Simulation summary

[rVV10] ordered Cd1.5Mg0.5SnO3 (space group P4mm, tetragonal): density ρ = 5.712 g/cm3, mean nearest-neighbour (NN) spacing = 2.221 Å, cell length a = 4.138 Å, cell length c = 11.80 Å, average nearest-neighbor distance at the 4-coordinate Mg site = 2.086 Å
[vdW-DF-C09] Ba2ZrPbO6 (space group P4/mmm, tetragonal), (110) plane strained biaxially by -0.5%: E_strain = 0.743 meV per atom, mean biaxial stress (tension positive) = -1.586 GPa
[DFT (PBEsol)] RuCuAl4 (space group P4/mmm, tetragonal): density ρ = 4.590 g/cm3, mean nearest-neighbour (NN) spacing = 2.521 Å, cell length a = 4.273 Å, cell length c = 5.401 Å, average nearest-neighbor distance at the 10-coordinate Ru site = 2.554 Å
[hybrid DFT (HSE06)] rock-salt BaS (space group Fm-3m), -1% uniaxial strain along [001]: calculated VBM–CBM gap = 3.11 eV; vs measured: unstrained BaS (Fm-3m): band gap 3.88 eV
[DFT (PBE)] Pd2SeTe (space group P-6m2), +1% biaxial strain in the (0001) plane: strain component in the direction normal to (0001) = -1.018 %
[BLYP] ordered In0.5Al1.5O3 (space group Cm, monoclinic), (001) plane strained biaxially by +1.6%: calculated VBM–CBM gap = 3.30 eV
[rev-vdW-DF2] BAs (space group P-6m2): density ρ = 3.886 g/cm3, mean nearest-neighbour (NN) spacing = 1.956 Å, cell length a = 3.388 Å, cell length c = 7.370 Å, average nearest-neighbor distance at the 3-coordinate As site = 1.956 Å; vs measured: BAs (zincblende, F-43m): density 5.22 g/cm³ (300 K)
[DFT (PBEsol)] B3P2As (space group Imm2, orthorhombic) (remark: without LO-TO splitting): ω_max(Γ) = 801 cm-1
[DFT (PBE)] ordered In0.5Ga0.5Se0.25Te0.75 (space group Fmm2, orthorhombic): cell length a = 6.714 Å, b = 11.96 Å, cell length c = 12.08 Å, density ρ = 5.689 g/cm3, mean nearest-neighbour (NN) spacing = 2.770 Å, minimum first-shell coordination distance d_min of Ga = 2.466 Å
[PW91] Fe6CoPt (space group P4/mmm, tetragonal), (100)-plane biaxial strain: +1.6%, cell clamped out of plane: density of states within about 0.2 eV of the Fermi energy = 0.621 states/eV per atom, spin polarisation near the Fermi level = -41.19 %, largest single-site spin moment (m_max) = 2.766 μB
[DFT (LDA)] SnPtS4 (space group P2/m, monoclinic): lowest zone-center optical phonon frequency (negative if imaginary) = 104.1 cm-1
[PET-OMat-S (machine-learned potential)] TiNi3Al2 (space group P-3m1): mean atomic volume = 12.5 Å^3/atom
[DFT (PBE)] HfZrTiSiO8 (space group I-4m2, tetragonal), (001)-plane biaxial strain: +1.6%, cell clamped out of plane (remark: doubtful): E_strain = 7.194 meV per atom
[PBEsol+U] CuCrSnS4 (space group Imma, orthorhombic), [100]–[001] shear strain: +1.5%: total magnetic moment per atom = 0.00 μ_B/atom
[DFT (PBE)] Ga2Al2PN3 (space group Amm2), Amm2 order: enthalpy of formation = -0.59 eV per atom
[PBE0@PBE] GeSi3O8 (space group Cmmm), +1.6% biaxial strain in the (001) plane: calculated VBM–CBM gap = 6.49 eV
[DFT (r2SCAN)] 2H-CuAlO2, (0001) plane strained biaxially by -1.2%: static dielectric constant κ = 9.1; vs measured: unstrained CuAlO2 (R-3m): static permittivity 9.3 (single crystal, in the basal plane, infrared reflectance and fringe fit)
[PBE+D3(BJ)] Hf3ZrSe8 (space group P2/m): ΔE vs. C2/m order = -0.139 meV per atom
[DFT (PBEsol)] ordered Hf0.5Zr0.5SnSe4, nanosheet, in-plane strain: -1.5%, biaxial (remark: doubtful): density of states within about 0.2 eV of the Fermi energy = 0.188 states/eV per atom
[DFT (PBE)] Pb2TiSnO6 (space group P4/mmm, tetragonal): density ρ = 8.470 g/cm3, mean nearest-neighbour (NN) spacing = 2.165 Å, cell length a = 5.713 Å, cell length c = 4.066 Å, average nearest-neighbor distance at the 12-coordinate Pb site = 2.863 Å
[revPBE] ordered Si0.5Sn0.5 (space group P-3m1, trigonal): density of states within about 0.2 eV of the Fermi energy = 0.277 states/eV per atom
[PBE+D4] CaIn2BiP (space group P63mc, hexagonal): enthalpy of formation = -0.38 eV per atom
[PET-OMat-S (machine-learned potential)] CrSi4NbN6 (space group P-3m1, trigonal): lowest zone-center optical phonon frequency (negative if imaginary) = -162.4 cm-1
[DFT (LDA)] TiSi (space group Cmmm, orthorhombic) (remark: without LO-TO splitting): ω_max(Γ) = 371 cm-1
[DFT (r2SCAN)] GaAlNAs (space group R3m, rhombohedral), (0001) plane strained biaxially by -0.75%: density of states within about 0.2 eV of the Fermi energy = 0.114 states/eV per atom, E_strain = 1.183 meV per atom, mean biaxial stress (tension positive) = -1.536 GPa
[SCAN] ordered Hg0.5Cd0.5Se0.5Te0.5 (space group Pm, monoclinic) (remark: doubtful: it includes the strain energy of another functional's geometry): ΔE vs. Pmm2 order = -1.815 meV per atom
[WC] Ag3CuS2 (space group Ibam, orthorhombic): electron band mass = 0.24 m0
[DFT (LDA)] NaPbI3 (space group Pm-3m, cubic): calculated lowest direct bandgap = 0.904 eV
[DFT (LDA)] Cs2PtBr6 (space group Fm-3m): mean electronic dielectric constant ε_∞ = 3.620, directionally averaged long-wavelength refractive index = 1.903, n_e − n_o = 0.000; vs measured: refractive index 1.972 (powder, at 589 nm, grain immersion in white light)
[DFT (LDA)] ordered AlTe0.5Se0.25S0.25 (space group Pm, monoclinic): directionally averaged hole effective mass (harmonic mean) = 0.537 m0
[DFT (LDA)] Sb2Se2Te, nanosheet (remark: doubtful): electron affinity χ = 4.48 eV
[DFT (PBEsol)] Ba3ZrTi2O9 (space group Pmm2, orthorhombic), -1% strain applied along the [001] axis (remark: doubtful): directionally averaged hole effective mass (harmonic mean) = 1.267 m0